First-principles data

At the DFT-LDA level, a nanosheet of Ag2CdP2S6 shows a calculated largest gap near E_F of 1.782 eV and a calculated ε(lowest unoccupied) − ε(highest occupied) of 1.782 eV.
At the DFT (PBEsol) level, Hg substituting for Al in SrAlGeH [P3m1] (1 in 18) shows a calculated largest gap near E_F of 0.606 eV and a calculated ε(lowest unoccupied) − ε(highest occupied) of 0.000 eV.
According to DSH, MgGeP2 [I-42d] has a calculated largest gap near E_F of 2.171 eV and a calculated ε(lowest unoccupied) − ε(highest occupied) of 2.171 eV. In experiments on MgGeP2 (sphalerite, F-43m), the band gap is 2.0 eV.
At the HSE06 hybrid DFT level, BaBe2ZnB2O6F2 [P-3] shows a calculated largest gap near E_F of 7.143 eV and a calculated ε(lowest unoccupied) − ε(highest occupied) of 7.143 eV.
At the HSE06 hybrid DFT level, substitutional silver on the ruthenium site (Ag_Ru) (site 1 of 3) in Ru2Ge3 [P-4c2] (1/16 substitution) shows a calculated largest gap near E_F of 0.224 eV and a calculated ε(lowest unoccupied) − ε(highest occupied) of 0.000 eV. In the lab, undoped Ru2Ge3 (tetragonal (high-temperature), P-4c2) shows a band gap of 0.34 eV (high-temperature phase, from resistivity, resistivity vs temperature).
According to DFT (PBEsol), substitutional lead on the copper site (Pb_Cu) in 2H β-CuCNS (1/8 substitution) has a calculated largest gap near E_F of 1.028 eV and a calculated ε(lowest unoccupied) − ε(highest occupied) of 0.213 eV. Experimentally, undoped CuCNS (P63mc) has a band gap of 3.6 eV.
According to SCAN+rVV10, Nb substituting for S (site 1 of 2) in Bi2S3O12 [C2/c] (1 in 6) has a calculated largest gap near E_F of 4.497 eV and a calculated ε(lowest unoccupied) − ε(highest occupied) of 0.000 eV.
According to HISS, substitutional selenium on the zinc site (Se_Zn) in stannite-type Cu2ZnSnS4 (1/4 substitution) has a calculated largest gap near E_F of 1.909 eV and a calculated ε(lowest unoccupied) − ε(highest occupied) of 1.909 eV.
At the HSE06 hybrid DFT level, substitutional antimony on the germanium site (Sb_Ge) (site 1 of 2) in Zn3Ga2Ge3N8 [P-4] (dopant: Sb, 8.33%) shows a calculated largest gap near E_F of 2.370 eV and a calculated ε(lowest unoccupied) − ε(highest occupied) of 0.000 eV.
At the vdW-DF2 level, substitutional boron on the silicon site (B_Si) (site 3 of 5) in GeSi5 [Cc] (1/60 substitution) shows a calculated largest gap near E_F of 0.825 eV and a calculated ε(lowest unoccupied) − ε(highest occupied) of 0.000 eV.
According to r2SCAN meta-GGA, a neutral Sn vacancy in La2PbSnO6 [R3] (40-atom cell) has a calculated largest gap near E_F of 1.258 eV and a calculated ε(lowest unoccupied) − ε(highest occupied) of 1.258 eV.
According to HSE06 hybrid DFT, Ag substituting for Mg in MgZn2Se2Te [Imm2] (1 in 5) has a calculated largest gap near E_F of 1.160 eV, a calculated ε(lowest unoccupied) − ε(highest occupied) of 0.575 eV, a total spin magnetic moment of the cell of 1 μB and a largest local magnetic moment (spin contribution) of 0.225 μB.